Ta₂O₅ (I4/mmm), at p = 7.5 GPa; PBEsol; volume: 18 Å³/atom; vs expt.: Ta2O5 (Pmmm) at ambient pressure: volume = 12.73 Å³/atom (diffraction)
SbNbS₄ (P-6m2); PBE+D3(BJ); volume: 20 Å³/atom
zircon VGdO₄, under biaxial strain of -2% in the (110) plane; LAK; net magnetic moment: 1.2 μB/atom
Sn₂PNCl₂, 2D sheet; r2SCAN; formation energy: -0.3 eV/atom
AlGaO₃ (R3c), under biaxial strain of +0.8% in the (0001) plane; MACE-MPA-0 (machine-learned potential); volume: 9 Å³/atom
Sr2H2ClBr (P4mm), at 12 GPa; PET-OMAD-S (machine-learned potential) (remark: without LO-TO splitting); highest zone-center phonon frequency: 1120 cm-1
B1 BaO; HSE06@PBE; theoretical band gap: 3.4 eV; vs expt.: band gap = 4.2 eV (single crystal)
Ge₄S₂SeTe (Pm); LDA; volume: 21 Å³/atom
rock-salt NbC (Fm-3m); PET-MAD-S 1.6 (machine-learned potential); bulk modulus: 213 GPa; vs expt.: bulk modulus = 300 GPa (room-temperature experiment of Brown et al. 1966)
matlockite (PbFCl) (P4/nmm), at 2 GPa; PBEsol; lattice constant a: 4.028 Å; lattice constant c: 7.091 Å; density: 7.552 g/cm³; mean distance to the nearest neighbour: 2.679 Å; shortest distance from Cl to its first shell of neighbours: 3.028 Å; longest distance from Cl to its first shell of neighbours: 3.516 Å; vs expt.: PbFCl (matlockite, P4/nmm) at ambient pressure: a = 4.106, c = 7.23 Å; PbFCl (matlockite, P4/nmm) at ambient pressure: density = 7.12 g/cm³ (microbalance)
TaSi (Cmmm); r2SCAN; lowest optical phonon at the zone centre (negative if imaginary): -96.22 cm⁻¹
Ge₃Si (P-3m1); PBEsol; volume: 22 Å³/atom
Cs2NaBiBr6 (Fm-3m); MACE-MPA-0 (machine-learned potential); volume: 39 Å³/atom
M'-type TaYO₄, under biaxial strain of +1% in the (100) plane; PBE; hole mass (harmonic mean over directions): 1.901 m_e
LiPbH3 (Pm-3m); LAK; formation energy: 0.1 eV/atom
InSc₂YN₄ (R3m); PBE; bulk modulus: 177 GPa
cubic perovskite TiPbO₃, Pmmm initial structure; MS2; volume: 12 Å³/atom; vs expt.: TiPbO3 (P4mm): volume = 12.62 Å³/atom (298 K, diffraction)
Si; PBE; shear modulus (Hill average): 62.12 GPa; Young's modulus (Hill average): 151.1 GPa; elastic constant C11: 152.6 GPa; elastic constant C12: 56.71 GPa; elastic constant C44: 73.89 GPa; vs expt.: shear modulus = 66.2 GPa, Young's modulus = 162 GPa, C11 = 166 GPa (single crystal, 300 K), C12 = 63.9 GPa (cubic, single crystal, 298 K), C44 = 80 GPa (cubic, single crystal, 298 K, adiabatic)
Co₃PO₄F₃ (R3); PBE; volume: 15 Å³/atom
CoO (P4₂/mmc); LDA; net magnetic moment: 0.2 μB/atom
KYTi2O6 (P4/mmm), on the lattice of KYHf2O6; r2SCAN; mean distance to the nearest neighbour: 2.180 Å; mean distance from the Ti site to its 6 nearest neighbours: 2.039 Å
IrTbSi₂ (Immm), -3% uniaxial strain parallel to [100]; PBE (remark: doubtful); density of states within about 0.4 eV of the Fermi level: 1.345 states/eV per atom; spin polarisation near the Fermi level: -72.51 %
V₃Zr₂N₅ (R-3m); LDA; net magnetic moment: 0.0 μB/atom
C15 Ni₂Lu; PBE; density of states within about 0.2 eV of the Fermi level: 0.681 states/eV per atom
Zn₂HgSeTe₂ (P3m1), at p = 2 GPa; Stillinger-Weber (force field); lowest optical phonon at the zone centre (negative if imaginary): 40.31 cm⁻¹
SnGeSi₂O₈ (Cmmm), under biaxial strain of +0.8% in the (001) plane; PBE; mean electron effective mass: 0.28 m_e
rutile-type SiO₂, +1.2% uniaxial strain parallel to [110]; PBEsol; energy relative to the unstrained cell: 1.927 meV/atom; uniaxial stress, positive in tension: 6.399 GPa
HfCoB2 (I-4m2); SevenNet-l3i5 (machine-learned potential) (remark: doubtful: it relaxed to a cell whose proportions differ from the given one's by over 8%); formation energy: -0.5 eV/atom
ZnSe, under biaxial strain of -3% in the (001) plane; mBJ; theoretical band gap: 2.6 eV; vs expt.: unstrained ZnSe (F-43m): band gap = 2.7 eV (bulk)
Cd₂MgSSe₂ (P-3m1); r2SCANh; theoretical band gap: 1.4 eV
HfSSe (C2/m), at p = 6 GPa; PET-MAD-S 1.6+D3(BJ) (machine-learned potential) (remark: without LO-TO splitting); highest zone-center phonon frequency: 325 cm-1
TaLa₂LiO₆ (P2₁/c); PBE (remark: doubtful); hole mass (harmonic mean over directions): 2.215 m_e